Simulation summary

ScAg2O4 (I4_1/a) by v2-sregTM (remark: doubtful: a missing or small moment may come from starting with too little spin, or none) -> density of electronic states g(E) within roughly 0.4 eV on either side of the Fermi level 0.510 states/eV per atom
CdS (cadmium(II) sulfide) (P4_2/mnm) by r²SCAN -> calculated min. direct gap 1.693 eV; vs expt.: CdS (P63mc): band gap 2.4 eV (bulk)
Ga2Si2O7 (C2/m) by DFT-LDA -> conduction-band effective mass 0.38 m_e
Ag2HgGeSeTe3 (P1) by PET-OMat-S (machine-learned potential) -> V/N 32 Å^3/atom
SnSiN2 (Ima2), P = 10 GPa by B1WC -> calculated min. direct gap 2.044 eV
L12 CrPt3 (Pm-3m) by vdW-DF-cx -> magnetic moment 0.7 μB/atom; vs expt.: saturation moment per atom 0.63 μB (spontaneous magnetization)
InSiTe3, sheet, +3% biaxial strain in its plane by TASK -> conduction-band effective mass 0.38 m_e
C10H10F6IN2P (C2/m) by HSE06+D3 -> V/N 12 Å^3/atom; vs expt.: volume 12.43 Å³/atom (170 K, diffraction)
C12H14N4O6Cd (P-1) by rev-vdW-DF2 (remark: doubtful: it includes the strain energy of another functional's geometry) -> formation energy per atom -0.4 eV atom⁻¹
Ag4Tl4S6TeSe (P1) by GGA-PBEsol -> formation energy per atom -0.1 eV atom⁻¹
Sr2Pt4AgSb3 (P-4m2), -4.5% uniaxial strain along [001] by r²SCAN -> density of electronic states g(E) within roughly 0.2 eV on either side of the Fermi level 0.362 states/eV per atom, longitudinal stress in uniaxial tension (+) or compression (−) -3.234 GPa
Sn2CdBr6 (P-31m) by DFT-LDA (remark: doubtful: it includes the strain energy of another functional's geometry) -> formation energy per atom -1.0 eV atom⁻¹
Ag3AsO4 (R3c), +1% uniaxial strain along [11-20], other dimensions held by r²SCAN -> energy relative to the unstrained structure 0.232 meV/atom, longitudinal stress in uniaxial tension (+) or compression (−) 0.881 GPa
Ti2NbNi3 (Amm2) by r²SCAN -> density of electronic states g(E) within roughly 0.2 eV on either side of the Fermi level 0.853 states/eV per atom
Rh4Zn3P (I4/mmm) by PET-MAD-S 1.6 (machine-learned potential) -> frequency of the lowest Γ-point optical mode (negative values denote imaginary frequencies) 91.48 cm^-1
L10 PtMn, +1.5% axial strain in the [100] direction by PBEsol+SOC -> calculated Eg 0.0 eV; vs expt.: unstrained PtMn (P4/mmm): band gap 0 eV (metallic, no gap)
Zn4S2SeTe (Pm), -2.4% biaxial strain in the (001) plane by HSE -> lattice constant a 6.423 Å, cell parameter along the b axis 3.915 Å, c lattice constant 7.082 Å, ρ 4.962 g/cm^3, average nearest-neighbor distance 2.378 Å, shortest Se nearest-neighbour distance 2.409 Å
W (wolfram), ε = -2.25% along [111], all other strain components zero by rSCAN -> density of electronic states g(E) within roughly 0.2 eV on either side of the Fermi level 0.440 states/eV per atom, Fermi velocity averaged over the Fermi surface 8.397 10⁵ m/s
La6C2SnSb (Fm-3m) by HSE -> calculated Eg 0.0 eV
CrSiS3 (R-3) by r²SCAN+rVV10 (remark: not the ground state) -> orientationally averaged effective hole mass (harmonic average) 3.457 m_e, largest local magnetic moment (spin contribution) 3.054 μ_B
Al2Ga2PAs3 (F-43m) by r²SCAN -> polycrystalline shear modulus in the Voigt-Reuss-Hill approximation 48.54 GPa, Hill Young's modulus EH 120.7 GPa, C11 123.2 GPa, C12 55.84 GPa, C44 62.00 GPa
Pb2Mg2SSe3 (P3m1) by PET-OMAD-S (machine-learned potential) (remark: without LO-TO splitting) -> highest-frequency Γ mode without LO–TO splitting 305 cm^-1
Al3GaBP5 (Cm), +2% axial strain in the [001] direction by HSE -> V/N 19 Å^3/atom
CClN (Imm2) by r²SCAN+D3(BJ) -> orientationally averaged effective hole mass (harmonic average) 1.560 m_e